Computed values

Sc4As2SbSe (#10), biaxial ε∥ = +2.4%, (001) plane by DFT-r2SCAN -> mean atomic volume 22 Å³/atom
2H-InAs by DFT-PBEsol -> mean atomic volume 28 Å³/atom [lab value: InAs (F-43m): volume = 27.79 Å³/atom (diffraction)]